According to DFT-PBEsol, Mg5SSeTe3 in R3m (-0.8% uniaxial strain along [0001]) has a static k value of 7.9.

According to DFT (r2SCAN), K4SeSO6 in P3m1 has a volume of 18.4 Å3/atom.

According to PBEsol+U, Cu₃N in No. 221 (+1.6% equibiaxial strain in (110)) (remark: without LO-TO splitting) has a highest-frequency Γ mode without LO–TO splitting of 690 1/cm. Experiment gives Cu3N (cubic anti-ReO3, Pm-3m) a highest zone-centre phonon of 629.1 cm⁻¹ (film, FTIR reflectivity and transmissivity).

At the hybrid DFT (HSE06) level, 211 MAX phase AlNb₂C shows a volume of 14.4 Å3/atom.